Compound	Symmetry	Case	Theory	Remark	Result	measured
Y2Sc2InN5	R3m	-	PET-OMat-S (machine-learned potential)	-	isotropic shear modulus μ (Hill approximation) 105.8 GPa; aggregate Young's modulus Y (VRH) 262.1 GPa; stiffness matrix element C11 325.5 GPa; stiffness matrix element C12 97.60 GPa; stiffness matrix element C13 81.09 GPa; stiffness matrix element C33 330.6 GPa	-
Cl3CsSn	Pm-3m	with the lattice vectors of CsGeCl3	MS2	-	isotropic shear modulus μ (Hill approximation) 15.41 GPa; aggregate Young's modulus Y (VRH) 41.89 GPa; stiffness matrix element C11 112.0 GPa; stiffness matrix element C12 18.65 GPa; stiffness matrix element C44 5.67 GPa; ν_H 0.360	-
CaO6PbTi2	Pmm2	-	SevenNet-l3i5 (machine-learned potential)	doubtful: it relaxed to a cell whose proportions differ from the given one's by over 8%	isotropic shear modulus μ (Hill approximation) 34.62 GPa; aggregate Young's modulus Y (VRH) 88.30 GPa; ν_H 0.275; aggregate compressional wave velocity V_P 4.571 km/s; polycrystalline transverse sound velocity 2.545 km/s; θ_D from the mean sound velocity 353.1 K	-
Hg2SSe	R3m	-	PBE+D3	doubtful	isotropic shear modulus μ (Hill approximation) 7.91 GPa; aggregate Young's modulus Y (VRH) 22.67 GPa; stiffness matrix element C11 72.35 GPa; stiffness matrix element C33 82.27 GPa; stiffness matrix element C44 6.67 GPa; polycrystalline transverse sound velocity 1.016 km/s	-
Cs3KAg2As2	Pm	-	DFT-PBE	-	isotropic shear modulus μ (Hill approximation) 5.78 GPa; aggregate Young's modulus Y (VRH) 15.41 GPa; ν_H 0.333; aggregate compressional wave velocity V_P 2.258 km/s; polycrystalline transverse sound velocity 1.130 km/s	-
CdLi2Se4Si	I-4	-	MACE-MPA-0 (machine-learned potential)	-	isotropic shear modulus μ (Hill approximation) 14.46 GPa; aggregate Young's modulus Y (VRH) 37.69 GPa; stiffness matrix element C11 47.25 GPa; stiffness matrix element C12 21.28 GPa; stiffness matrix element C13 26.71 GPa; stiffness matrix element C33 44.16 GPa	-
zinc-blende InSb	F-43m	-	PET-OMat-S (machine-learned potential)	-	isotropic shear modulus μ (Hill approximation) 16.38 GPa; aggregate Young's modulus Y (VRH) 42.89 GPa; stiffness matrix element C11 50.18 GPa; stiffness matrix element C12 31.24 GPa; stiffness matrix element C44 23.63 GPa	shear modulus = 22.1 GPa (isotropic average of measured elastic constants), Young's modulus = 61.9 GPa (zincblende, isotropic polycrystal average), C11 = 67.2 GPa (ZnS type, single crystal, adiabatic), C12 = 37.88 GPa (zincblende, extrapolated to 0 K from 4.2 K, at 10 MHz, ultrasound), C44 = 30.7 GPa (single crystal, 298 K)
TaRuSb	F-43m	-	r2SCAN+SOC	-	isotropic shear modulus μ (Hill approximation) 77.58 GPa; aggregate Young's modulus Y (VRH) 205.0 GPa; stiffness matrix element C11 291.9 GPa; stiffness matrix element C12 140.5 GPa; stiffness matrix element C44 78.84 GPa; ν_H 0.321	-
Co2Fe2Ni3	I4mm	-	EAM (force field)	-	isotropic shear modulus μ (Hill approximation) 61.32 GPa; aggregate Young's modulus Y (VRH) 162.9 GPa; stiffness matrix element C11 277.4 GPa; stiffness matrix element C12 57.37 GPa; stiffness matrix element C13 140.4 GPa; stiffness matrix element C33 191.2 GPa	-
Ag3Se2TaTe2	Cmm2	-	PET-OMat-S (machine-learned potential)	-	isotropic shear modulus μ (Hill approximation) 9.19 GPa; aggregate Young's modulus Y (VRH) 23.69 GPa; ν_H 0.288; aggregate compressional wave velocity V_P 2.289 km/s; polycrystalline transverse sound velocity 1.248 km/s; θ_D from the mean sound velocity 130.2 K	-
CrTaN2	R-3m	-	PET-OMat-S (machine-learned potential)	-	isotropic shear modulus μ (Hill approximation) 109.9 GPa; aggregate Young's modulus Y (VRH) 291.7 GPa; stiffness matrix element C11 486.9 GPa; stiffness matrix element C12 216.4 GPa; stiffness matrix element C13 225.5 GPa; stiffness matrix element C33 300.1 GPa	-
NaSbTe2	P4/mmm	-	PET-OMat-S (machine-learned potential)	-	isotropic shear modulus μ (Hill approximation) 11.07 GPa; aggregate Young's modulus Y (VRH) 30.42 GPa; relative energy E_rel (reference: P3m1 structure) -14.08 meV/atom; ν_H 0.374	-
Ag2CoSn	F-43m	-	MACE-MPA-0 (machine-learned potential)	-	isotropic shear modulus μ (Hill approximation) 15.87 GPa; aggregate Young's modulus Y (VRH) 45.22 GPa; stiffness matrix element C11 100.9 GPa; stiffness matrix element C12 99.45 GPa; stiffness matrix element C44 49.44 GPa; ν_H 0.425	-
FeNi3Pt4	P4mm	-	EAM (force field)	-	isotropic shear modulus μ (Hill approximation) 58.47 GPa; aggregate Young's modulus Y (VRH) 160.8 GPa; stiffness matrix element C11 283.5 GPa; stiffness matrix element C12 185.2 GPa; stiffness matrix element C13 195.6 GPa; stiffness matrix element C33 226.4 GPa	-
Ni7Al2Ge2	P-6m2	-	PET-OMat-S (machine-learned potential)	-	isotropic shear modulus μ (Hill approximation) 56.12 GPa; aggregate Young's modulus Y (VRH) 150.6 GPa; stiffness matrix element C11 264.7 GPa; stiffness matrix element C12 158.2 GPa; stiffness matrix element C13 75.89 GPa; stiffness matrix element C33 280.3 GPa	-
GePbSi14	P-42m	-	GFN1-xTB (tight binding)	-	isotropic shear modulus μ (Hill approximation) 39.16 GPa; aggregate Young's modulus Y (VRH) 100.4 GPa; stiffness matrix element C11 114.8 GPa; stiffness matrix element C12 56.95 GPa; stiffness matrix element C13 57.45 GPa; stiffness matrix element C33 116.1 GPa	-